orthorhombic ZrRuP (No. 62), (001) facet, 3.6 Å thin film by DFT (PBEsol) → work function Φ 3.38 eV
FePd (R-3m), Ni substituting for Fe, 1 in 16 by DFT (PBEsol) → cell parameter a 2.670 Å, c-axis length 12.83 Å, ⟨d⟩ from the doped site to its 12 NNs 2.651 Å, relative change in volume per atom -0.202 %
rhombohedral AlBN2 (No. 160), (11-20) facet, 8.5 Å thin film by HSE06@PBE → E_vac − E_VBM 5.94 eV
paraguanajuatite (Bi2Se3), sheet, 2-layer stack by PBEsol+D3 → E_vac − E_VBM 5.61 eV
chalcopyrite CdSnAs2 (No. 122), (110) facet, 8.6 Å thin film by DFT (r2SCAN) → γ_surf 0.56 J m-2
AlPS4 (P-42c), Sn substituting for Al, 1 in 4 by r2SCAN+D3(BJ) → total magnetic moment per cell 1 μB, maximum spin magnetic moment on a single atom 0.166 μB
rhombohedral GaAlNP (No. 160) by DFT (PBE) → stiffness matrix element C44 52.62 GPa
In2GaN3 (P3m1), (11-20) surface, 5.1 Å film by DFT (PBE) → calculated E_g^dir 0.648 eV
monoclinic Y2GaAlN4 (No. 8), (010) facet, 7.0 Å thin film by HSE06@PBE → calculated E_g 2.57 eV
trigonal EuSnN2 (No. 156), (11-20) facet, 3.8 Å thin film by DFT (PBE) → γ_surf 0.63 J m-2
Bi3Fe3S8 (R-3m) by DFT (PBE) → V/N 23.1 Å³/atom
rhombohedral InGaZnO4 (No. 160), neutral Ga self-interstitial, 28 atoms per supercell by r2SCAN+D3(BJ) → calculated maximum bandgap in the neighbourhood of the Fermi energy 0.957 eV, calculated ε(lowest unoccupied) − ε(highest occupied) 0.000 eV; vs experiment: undoped InGaZnO4 (R-3m): band gap 3.27 eV (powder, optical gap)
rhombohedral BiSbTe3 (No. 160), sheet, number of layers: 1 by optB86b-vdW → E_vac − E_VBM 5.21 eV
monoclinic W3MoSi8 (No. 10) by DFT-LDA → E_f -0.46 eV per atom
LiBeAs (P4/nmm), (100) surface, 14.9 Å film by hybrid DFT (HSE06) → E_vac − E_VBM 4.53 eV
half-Heusler ScNiSb (No. 216), (110) facet, 14.9 Å thin film by SevenNet-l3i5 (machine-learned potential) → γ_surf 1.23 J m-2
rhombohedral GaBP2 (No. 160), Si-for-Ga substitution, 1 in every 7 substituted by PET-MAD-S 1.6+D3(BJ) (machine-learned potential) → ΔE_sub -0.12 eV
MnCoNi2B2 (Fmm2), (110) surface, 7.2 Å film by PW91 → electronic DOS in a window of about ±0.2 eV centered on the Fermi energy 0.721 states/eV per atom, near-E_F spin polarization -10.46 %, maximum spin magnetic moment on a single atom 3.468 μB
trigonal W4S7Se (No. 156), P-for-Se substitution, 1 in every 4 substituted by PET-OMAD-S+D3(BJ) (machine-learned potential) → ΔE_sub 0.73 eV
wurtzite SnC (No. 186), (11-20) facet, slab thickness 5.3 Å, H-passivated by DFT (PBEsol) → conduction band minimum below the vacuum level 2.08 eV
orthorhombic MgGe5O6 (No. 25) by r2SCAN+rVV10 → ρ 4.651 g/cc, average nearest-neighbour interatomic distance 1.951 Å, cell parameter a 3.952 Å, lattice parameter b 9.632 Å, mean separation ⟨d⟩ between germanium and its 4 closest neighbors 2.055 Å
MnP-type PdSi, (100) facet, 5.5 Å thin film by DFT (PBEsol) (remark: doubtful) → electronic DOS in a window of about ±0.2 eV centered on the Fermi energy 0.431 states/eV per atom
NbSb5O6 (I4/mmm) by r2SCAN+rVV10 → V/N 16.3 Å³/atom
tetragonal HfO2 (No. 137) by DFT (r2SCAN) → cell parameter a 3.561 Å, c-axis length 5.173 Å